DFT results

r²SCAN-L gives orthorhombic perovskite calcium iridate a density of electronic states g(E) within roughly 0.4 eV on either side of the Fermi level of 0.611 states/eV per atom.

DFT-r2SCAN gives a neutral Cu monovacancy (V_Cu) (next to 2 In and 6 Sn) in trigonal AuCuInSn3 (space group No. 156) (simulation box of 36 atoms) a density of electronic states g(E) within roughly 0.4 eV on either side of the Fermi level of 0.397 states/eV per atom.

DFT-r2SCAN gives In2AlSb3 (space group Cmc21) a density of electronic states g(E) within roughly 0.4 eV on either side of the Fermi level of 0.303 states/eV per atom.

DFT-r2SCAN predicts that As substituting for Se in a sheet of BeSe (5.56% As) (remark: doubtful) has a workfunction of 5.7 eV.

EAM (force field) predicts that tetragonal Ta2Pt (space group No. 139) (remark: doubtful: it relaxed to a cell whose proportions differ from the given one's by over 8%) has a mean atomic volume of 17 A^3/atom.

DFT-HSE06 gives a Nb dopant on a Sn site (Nb_Sn) in monoclinic Sr2SnF8 (space group No. 12) (1 out of 4) a calculated largest gap near EF of 4.162 eV, a calculated energy gap between occupied and unoccupied states of 2.694 eV and a total spin magnetic moment of the cell of 1 Bohr magnetons.

r²SCAN+D3(BJ)-ATM gives orthorhombic BaMgGe (space group No. 63) a calculated band gap of 0.2 eV.

DFT-PBEsol predicts that a Sb dopant on a Te site (Sb_Te) (site 4 of 4) in trigonal Cd3Zn5S4Te4 (space group No. 156) (1 out of 12) has a substitution energy E_sub of 1.2 eV.

DFT-PBEsol predicts that neutral Ni on the Cu site (Ni_Cu) in orthorhombic Ni5CuGe2 (space group No. 55) (simulation box of 32 atoms) has a density of electronic states g(E) within roughly 0.4 eV on either side of the Fermi level of 0.496 states/eV per atom.

DFT-HSE06 gives a neutral S monovacancy (V_S) (site 3 of 3) in hexagonal La3CrAlS7 (space group No. 173) (24-atom supercell, referenced to the pure elements) (remark: doubtful: it includes the strain energy of another functional's geometry) an E_f of 3.7 eV.

PET-OMat-S (machine-learned potential) gives a Sn dopant on a Hg site (Sn_Hg) in cinnabar-type mercury(II) selenide (space group No. 154) (1 out of 12) (remark: doubtful: it includes the strain energy of another functional's geometry) a substitution energy E_sub of -0.1 eV.

DFT-PBEsol gives a neutral Pt monovacancy (V_Pt) (site 2 of 2) in orthorhombic MgScPt4Si2 (space group No. 38) (24-atom supercell, referenced to the pure elements) an E_f of 2.2 eV.

r²SCAN+rVV10 predicts that monoclinic Ge4SSe3 (space group No. 11) has a bulk modulus K of 29 GPa.

revTPSS predicts that Ir substituting for Ge in HfGeO4 (space group I41/a) (25% Ir) has a total spin magnetic moment of the cell of 1 Bohr magnetons and a largest atomic spin magnetic moment of 0.647 Bohr magnetons.

optB88-vdW gives a (100) thin film of Na4InBr5 (thickness ≈ 14 Å, indexed as {310} in the underlying cubic cell, Ag substituted for the outermost Na) an E_vac − E_CBM of 3.6 eV.

DFT (LDA) predicts that a (10-10) thin film of MgCd2S3 (~10 Å thick ({211} of the parent cubic lattice)) has an ionization potential of 5.4 eV.

DFT-HSE06 predicts that tetragonal EuNiGe3(100) surface (space group No. 107) (8.6-Å-thick slab) has a workfunction of 4.2 eV.

DFT-r2SCAN gives a neutral Pt monovacancy (V_Pt) (11-fold site) in tetragonal CrPt5P (space group No. 123) (simulation box of 28 atoms) a density of electronic states g(E) within roughly 0.4 eV on either side of the Fermi level of 0.640 states/eV per atom, a spin polarization near the Fermi level of 61.34 %, a total spin magnetic moment of the cell of 13.77 Bohr magnetons and a largest atomic spin magnetic moment of 3.458 Bohr magnetons.

DFT-PBEsol gives CaRu2S4O2 (space group C2) a mean atomic volume of 16 A^3/atom.

DFT-r2SCAN predicts that S substituting for O in Pb2OClI (space group C2/m) (1 in 6) has a unit-cell parameter a of 6.403 Å, a lattice parameter b of 13.62 Å, a lattice parameter c of 6.694 Å, a ⟨dNN⟩ (dopant site, 4-fold coordination) of 2.715 Å and a per-atom volume change ΔV/V0 of 4.237 %.

DFT-HSE06 predicts that orthorhombic NbCo6Al5 (space group No. 65) has a density of electronic states g(E) within roughly 0.4 eV on either side of the Fermi level of 0.322 states/eV per atom, a spin polarization near the Fermi level of 6.02 % and a largest atomic spin magnetic moment of 0.991 Bohr magnetons.

PET-MAD-S 1.6 (machine-learned potential) predicts that trigonal Fr2ThI6 (space group No. 164) has a polycrystalline shear modulus in the Voigt-Reuss-Hill approximation of 3.49 GPa, an aggregate Young's modulus Y (VRH) of 8.83 GPa, an elastic stiffness coefficient c11 of 12.29 GPa, an elastic stiffness coefficient c12 of 5.02 GPa, an elastic stiffness coefficient c13 of 2.12 GPa and an elastic stiffness coefficient c33 of 12.98 GPa.

DFT-r2SCAN predicts that K2TlFeO4 (space group I-4) (remark: not the ground state) has a formation energy of -1.4 eV per atom.

DFT-PBEsol predicts that hexagonal Hf3Ir2CuAl3(10-10) surface (space group No. 189) (18.6-Å-thick slab) has a density of electronic states g(E) within roughly 0.2 eV on either side of the Fermi level of 0.506 states/eV per atom.

DFT-PBEsol predicts that tetragonal Co4NiAl5 (space group No. 123) has a density of electronic states g(E) within roughly 0.2 eV on either side of the Fermi level of 0.515 states/eV per atom, a polycrystalline shear modulus in the Voigt-Reuss-Hill approximation of 97.10 GPa, an aggregate Young's modulus Y (VRH) of 248.7 GPa, an elastic stiffness coefficient c11 of 294.7 GPa, an elastic stiffness coefficient c12 of 116.2 GPa and an elastic stiffness coefficient c13 of 164.3 GPa.

DFT-r2SCAN gives a Fe dopant on a Pt site (Fe_Pt) in tetragonal Ba3PtO4 (space group No. 139) (1 out of 4) a substitution energy E_sub of 0.0 eV.

DFT-PBEsol predicts that a neutral Ir monovacancy (V_Ir) in tetragonal HfTiIr2Co2Zn2 (space group No. 115) (simulation box of 32 atoms) has a density of electronic states g(E) within roughly 0.4 eV on either side of the Fermi level of 0.425 states/eV per atom.

DD-PBE0 predicts that a Sr dopant on a Ba site (Sr_Ba) (9-fold site) in tetragonal Ba3Hf2O7 (space group No. 139) (1 out of 6) has a calculated largest gap near EF of 5.642 eV and a calculated energy gap between occupied and unoccupied states of 5.642 eV.

SevenNet-l3i5 (machine-learned potential) predicts that a Co dopant on a Si site (Co_Si) in trigonal VSi2 (vanadium disilicide) (space group No. 153) (1 out of 18) has a substitution energy E_sub of 0.5 eV.

DFT-HSE06 predicts that tetragonal MgNb2Ir2(100) surface (space group No. 127) (11.5-Å-thick slab) has a density of electronic states g(E) within roughly 0.2 eV on either side of the Fermi level of 0.639 states/eV per atom.

In the lab, undoped Bi2OS2 (tetragonal layered, CeOBiS2 type, P4/nmm) shows a band gap of 0.99 eV (powder, diffuse reflectance). DFT-HSE06 predicts that a Pb dopant on a Bi site (Pb_Bi) in orthorhombic Bi2OS2 (space group No. 72) (1 out of 12) has a calculated largest gap near EF of 1.505 eV and a calculated energy gap between occupied and unoccupied states of 0.000 eV.

SOGGA11 gives a Zn dopant on a Pt site (Zn_Pt) in fluorite-type platinum dialuminide (space group No. 225) (25% Zn substitution) a density of electronic states g(E) within roughly 0.4 eV on either side of the Fermi level of 0.355 states/eV per atom.